{"compound": "bcc Fe", "expt.": "C12 = 141 GPa (α, single crystal), C44 = 112 GPa (bcc, single crystal, 298 K), ordered moment = 2.18 μB (for Fe, spin moment, 3d plus 4s, neutron diffraction), Poisson's ratio = 0.29 (polycrystal, 295 K), longitudinal speed of sound = 5957 m/s (293 K, soft iron), transverse speed of sound = 3240 m/s (293 K)", "method": "PBEsol", "elastic constant C12 [GPa]": 170.7, "elastic constant C44 [GPa]": 133.0, "largest spin moment on one atom [μB]": 2.123, "Poisson's ratio (Hill average)": 0.294, "longitudinal speed of sound in a polycrystal [km/s]": 6.529, "transverse speed of sound in a polycrystal [km/s]": 3.529}
{"compound": "L12 Ni3Pt", "space_group": "No. 221", "method": "LDA", "elastic constant C12 [GPa]": 221.1, "elastic constant C44 [GPa]": 150.8, "largest spin moment on one atom [μB]": 0.628, "Poisson's ratio (Hill average)": 0.322, "longitudinal speed of sound in a polycrystal [km/s]": 5.460, "transverse speed of sound in a polycrystal [km/s]": 2.801}